Computed values

Compound  Symmetry  System  Theory  Remark  Result  lab value
Hf3SiO  Cmcm  -  SCAN+rVV10  doubtful: it includes the strain energy of another functional's geometry  formation energy -1.55 eV per atom  -
Hf5P4  I4/m  -  DFT (PBEsol)  -  density of states within about 0.2 eV of the Fermi level 0.518 states/eV per atom  -
ordered CdSi0.25Ge0.75N2  #81  -  DFT (r2SCAN)  -  volume 12.8 Å³ per atom  -
Ru4Ni3  #139  -  PET-OMat-S (machine-learned potential)  -  bulk modulus 241 GPa  -
Pd6AuPt  #123  -  DFT (PBEsol)  -  density of states within about 0.2 eV of the Fermi level 1.818 states/eV per atom; shear modulus (Hill average) 55.88 GPa; Young's modulus (Hill average) 154.1 GPa; elastic constant C11 252.9 GPa; elastic constant C12 191.8 GPa; elastic constant C13 189.4 GPa  -
NbCoNO  P4/nmm  -  DFT (r2SCAN)  -  density 8.088 g/cm³; mean distance to the nearest neighbour 2.090 Å; lattice constant a 3.274 Å; lattice constant c 6.965 Å; mean distance from the Co site to its 8 nearest neighbours 2.191 Å  -
Ba3ZrTi2O9  #38  +1% (001) biaxial strain  evGW0@r2SCAN  -  theoretical band gap 3.78 eV  -
MnFe5GeGa  #38  +1.5% uniaxial strain parallel to [010]  hybrid DFT (HSE06)  -  magnetic moment 2.33 μB per atom  -
FeNi6Zn  #123  -  MACE-MPA-0 (machine-learned potential)  -  formation energy -0.11 eV per atom  -
Hf3SnSe3Te5  #156  at a pressure of 3 GPa  rev-vdW-DF2  -  volume 26.3 Å³ per atom  -
LaNi2AsN  Cmcm  -  LAK  -  density of states within about 0.2 eV of the Fermi level 0.646 states/eV per atom  -
HgGeTe  #12  at a pressure of 1.5 GPa  SevenNet-l3i5 (machine-learned potential)  doubtful: it relaxed to a cell whose proportions differ from the given one's by over 8%  volume 30.4 Å³ per atom  -
ordered Ba0.5Sr0.5MgIn3  #21  -  DFT (r2SCAN)  -  volume 28.7 Å³ per atom  -
hexagonal WC  P-6m2  -  HSEsol  -  volume 10.1 Å³ per atom  volume = 10.38 Å³/atom (diffraction)
PbMgSn3Se2Te3  #38  +1% biaxial (001) strain at constant perpendicular cell length  hybrid DFT (HSE06)  -  theoretical smallest direct gap 0.674 eV  -
ordered Sc0.5Ga0.5N  #166  -  DFT (r2SCAN)  -  volume 10.4 Å³ per atom  -
Hg6STe5  #156  -  Stillinger-Weber (force field)  without LO-TO splitting  highest zone-center phonon 310 cm⁻¹  -
MnAl4  #87  -  DFT (r2SCAN)  -  magnetic moment 0.48 μB per atom  -
NbCo  #62  -  hybrid DFT (HSE06)  -  volume 13.7 Å³ per atom  -
ordered In0.4Ga0.6P0.6Sb0.4  #160  -  hybrid DFT (HSE06)  -  theoretical band gap 0.00 eV  -
C6H8As8S8  #12  at a pressure of 3 GPa  DFT-LDA  doubtful: the cells may differ in a second way, such as a distortion that only some of them made, so their differences needn't come from the stated change  density of states within about 0.4 eV of the Fermi level 0.279 states/eV per atom  -
MgNbOsAl  #216  -  DFT (r2SCAN)  -  formation energy -0.40 eV per atom  -
In5GaN2As4  Cm  -  DFT (r2SCAN)  -  formation energy -0.08 eV per atom  -
Mg4Pt3Hg  #123  -  DFT (r2SCAN)  -  density 11.11 g/cm³; mean distance to the nearest neighbour 2.760 Å; lattice constant a 4.298 Å; lattice constant c 7.142 Å; mean distance from the Hg site to its 12 nearest neighbours 2.923 Å  -